Simulation summary

[HSE06] CaNb₂O₆ in #12: volume = 14 Å³ per atom; vs observed: CaNb2O6 (Pbcn): volume 12.41 Å³/atom (diffraction)
[HISS+SOC] MgSnBr₆ in #148, -3% (0001) biaxial strain: volume = 27 Å³ per atom